How well do first-principles methods describe TcBr4 (Pbca)?

Volume
- calculated, r2SCAN+rVV10: 28.72 Å³/atom
- expt.: 28.38 Å³/atom (157 K, diffraction)